| Compound | Space group | observed | Method | Result |
|---|---|---|---|---|
| LiBe₂(BO₃)F₂ | No. 150 | - | r2SCAN | formation enthalpy -2.87 eV per atom |
| Ba₃InN | No. 12 | - | r2SCAN+rVV10 | magnetic moment per atom 0.00 μB per atom |
| TiNb₂C₃ | No. 164 | - | r2SCAN | theoretical density 6.85 g/cm3; signed distance to the hull of all other phases (positive above) 10 meV atom⁻¹; crystal binding energy relative to isolated atoms 7.50 eV per atom; density of states at the Fermi level 0.31 per eV per atom |
| TlCdCl₃ (thallium cadmium chloride) | No. 62 | TlCdCl3 (phase not stated): density 5.31 g/cm³ | r2SCAN | theoretical density 5.27 g/cm3; signed distance to the hull of all other phases (positive above) -26 meV atom⁻¹; crystal binding energy relative to isolated atoms 2.74 eV per atom |
| LaSbAs | P4/nmm | - | PBE | theoretical density 6.71 g/cm3; signed distance to the hull of all other phases (positive above) 147 meV atom⁻¹; crystal binding energy relative to isolated atoms 4.20 eV per atom; density of states at the Fermi level 0.89 per eV per atom |
| Fe₂GeO₅ | No. 9 | - | a study of an altermagnet's splitting in HSE06 (with r2SCAN+U's k-mesh correction) | average altermagnetic spin splitting (HSE06) 0.047 eV |
| W₂IrB₂ | No. 58 | - | r2SCAN | formation enthalpy -0.32 eV per atom |
| Ag₂GeS₃ | No. 9 | Ag2GeS3 (Cmc21): volume 22.06 Å³/atom (diffraction) | r2SCAN | volume 21.8 A^3/atom |